DFT results

[PET-MAD-S 1.6 (machine-learned potential)] HfZr3N4 (P4/mmm, tetragonal): second-order elastic constant C44 = 97.71 GPa
[MACE-MPA-0 (machine-learned potential)] L10 NiCu: second-order elastic constant C44 = 105.3 GPa, Poisson's ratio νH in the Hill approximation = 0.316, longitudinal acoustic velocity (polycrystalline average) = 5.175 km/s, transverse sound velocity vt of the polycrystalline aggregate = 2.682 km/s, Debye temperature from elastic constants = 396.3 K
[PET-OMat-S (machine-learned potential)] Ti3VO8 (P-4m2, tetragonal): second-order elastic constant C44 = 39.62 GPa
[MACE-MPA-0 (machine-learned potential)] KYSn2O6 (P4/mmm, tetragonal): second-order elastic constant C44 = 78.46 GPa, Poisson's ratio νH in the Hill approximation = 0.259, longitudinal acoustic velocity (polycrystalline average) = 6.886 km/s, transverse sound velocity vt of the polycrystalline aggregate = 3.925 km/s, Debye temperature from elastic constants = 546.0 K
[rSCAN] half-Heusler HfPtGe (F-43m): second-order elastic constant C44 = 86.62 GPa, Poisson's ratio νH in the Hill approximation = 0.319, longitudinal acoustic velocity (polycrystalline average) = 4.470 km/s, transverse sound velocity vt of the polycrystalline aggregate = 2.306 km/s, Debye temperature from elastic constants = 287.1 K
[PET-OMAD-S (machine-learned potential)] beta-Ge3N4 (P6_3/m, hexagonal): second-order elastic constant C44 = 63.93 GPa, Poisson's ratio νH in the Hill approximation = 0.313, HV (empirical estimate) = 11.88 GPa, longitudinal acoustic velocity (polycrystalline average) = 7.414 km/s, transverse sound velocity vt of the polycrystalline aggregate = 3.869 km/s, Debye temperature from elastic constants = 557.3 K [experimental value: Ge3N4 (Fd-3m): Vickers hardness 25 GPa (load 5 N)]
[SevenNet-l3i5+D3(BJ) (machine-learned potential)] LiNa2SbI6 (P4/m, tetragonal): second-order elastic constant C44 = 4.54 GPa, Poisson's ratio νH in the Hill approximation = 0.349, longitudinal acoustic velocity (polycrystalline average) = 2.533 km/s, transverse sound velocity vt of the polycrystalline aggregate = 1.220 km/s, Debye temperature from elastic constants = 122.9 K
[PBE] InBAsSb (R3m, rhombohedral) (remark: doubtful): second-order elastic constant C44 = 32.79 GPa, Poisson's ratio νH in the Hill approximation = 0.255, HV (empirical estimate) = 5.441 GPa, longitudinal acoustic velocity (polycrystalline average) = 4.416 km/s, transverse sound velocity vt of the polycrystalline aggregate = 2.532 km/s, Debye temperature from elastic constants = 291.1 K